* Al2NiTi (space group P4/mmm): DFT (LDA) volume per atom 13.3 Å³/atom
* Br3Cd3Sb (space group Pm-3m): hybrid DFT (HSE06) ΔE_f -0.60 eV per atom
* C4H6Cl10Si4 (space group P-1), at 4 GPa: DFT (LDA) calculated minimum vertical band gap 4.924 eV
* orthorhombic N2SnZn (space group Pna2_1): WC volume per atom 13.6 Å³/atom
* RhLi7 (space group Fm-3m): DFT-PBEsol average DOS within approximately ±0.2 eV of the Fermi level 0.403 states/eV per atom, polycrystalline shear modulus in the Voigt-Reuss-Hill approximation 11.12 GPa, isotropic Young's modulus in the Voigt–Reuss–Hill (VRH) scheme 29.58 GPa, elastic tensor component C11 34.76 GPa, elastic tensor component C12 26.11 GPa, elastic tensor component C44 20.50 GPa
* CoF8Mg2Zn (space group P-1), shear strain of +2.25% between the [100] and [001] directions: PET-OMat-S (machine-learned potential) energy relative to the unstrained structure 1.280 meV/atom, shear stress τ 1.546 GPa
* A15 Cr3Ir, +3% biaxial (001) strain at constant perpendicular cell length: PET-OMat-S (machine-learned potential) energy relative to the unstrained structure 33.59 meV/atom, mean biaxial stress (tension positive) 12.19 GPa
* Cu2InRhSc4 (space group R-3m): PET-OMat-S (machine-learned potential) bulk modulus B_0 90 GPa
* Li3N (space group P6/mmm), +2% biaxial strain in the (0001) plane: DFT-PBEsol (remark: doubtful) average electronic part of the relative permittivity 5.951, direction-averaged n(0) 2.439; vs measured: unstrained Li3N (P6/mmm): refractive index 2.12 (at 589 nm, only one index listed)
* NbPdSi (space group Pnma), +2.4% biaxial (010) strain at constant perpendicular cell length: DFT (r2SCAN) mean NN distance 2.549 Å, minimum first-shell coordination distance d_min of Pd 2.457 Å, maximum first-shell bond length around palladium 2.542 Å
* In3Ga2P4As (space group I-4m2): GFN1-xTB (tight binding) volume per atom 24.7 Å³/atom
* C14H14F2N2OZn (space group P-1): rVV10 calculated band gap E_g 1.77 eV
* KN3O6Zn (space group R3): hybrid DFT (HSE06) calculated minimum vertical band gap 4.005 eV
* ordered InSnSb0.25As0.75 (space group P-43m): r²SCAN+rVV10 (remark: doubtful: it includes the strain energy of another functional's geometry) ΔE_f 0.23 eV per atom
* CdLi9Mg2O3 (space group P-3m1): DFT (r2SCAN) (remark: doubtful) average DOS within approximately ±0.4 eV of the Fermi level 0.379 states/eV per atom
* AsNb6Sn2 (space group P-62m): DFT (r2SCAN) average DOS within approximately ±0.2 eV of the Fermi level 0.845 states/eV per atom
* AgBi2Pd9 (space group P4/mmm): r²SCAN-L average DOS within approximately ±0.4 eV of the Fermi level 0.640 states/eV per atom
* CoCu4Pt3 (space group C2/m): DFT-PBEsol volume per atom 12.9 Å³/atom
* CuNi4SbSn2 (space group I4/mmm): DFT (r2SCAN) ΔE_f 0.28 eV per atom
* Al3CuNiPdZr3 (space group P-6): PBEsol+DMFT largest persistent d-electron local moment in the paramagnet 0.003 Bohr magnetons, largest equal-time local magnetic moment of any d shell 1.000 Bohr magnetons, QP mass enhancement 1.017
* Au2PdTa3 (space group P4/mmm): SOGGA11 volume per atom 17.1 Å³/atom
* PdSb2U (space group P4/nmm), (001) biaxial strain, ε = +1%: HSE12s net spin moment 0.00 μB/atom
* GeRh8 (space group I4/mmm), +3% biaxial (110) strain at constant perpendicular cell length: DFT-PBEsol average DOS within approximately ±0.2 eV of the Fermi level 1.581 states/eV per atom, energy relative to the unstrained structure 40.29 meV/atom, mean biaxial stress (tension positive) 14.51 GPa
* Sb2AsS2 (space group C2/m): r²SCAN+D3(BJ) volume per atom 24.4 Å³/atom; vs measured: volume 24.04 Å³/atom (diffraction)
* C8H20AuF6N4P (space group C2/m), pressurized to 3 GPa: TPSSh (remark: doubtful: the k-points may have missed a band edge, or a crossing of bands) calculated minimum vertical band gap 4.505 eV
* MoNi14V (space group Imm2): PET-OMat-S (machine-learned potential) volume per atom 11.1 Å³/atom
* AlCo2Nb (space group P4/mmm): AM05 volume per atom 12.4 Å³/atom
* ordered CaSe0.8Te0.2 (space group I4/m): PET-OMAD-S+D3(BJ) (machine-learned potential) (remark: without LO-TO splitting) highest-frequency Γ mode without LO–TO splitting 256 cm^-1
* CoFeGeRe (space group F-43m): TM ΔE_f 0.08 eV per atom
* C10H4F3NO2S (space group P21/c), at 2 GPa: r²SCAN+D3(BJ) volume per atom 9.8 Å³/atom; vs measured: C10H4F3NO2S (P21/c) at ambient pressure: volume 11.35 Å³/atom (120 K, diffraction)
* B3Co6GeHf3Si2 (space group Fmm2), (001) biaxial strain, ε = -2.25%: HISS volume per atom 11.2 Å³/atom
* Pt2ScZn2 (space group P4/mmm): DFT (r2SCAN) volume per atom 16.8 Å³/atom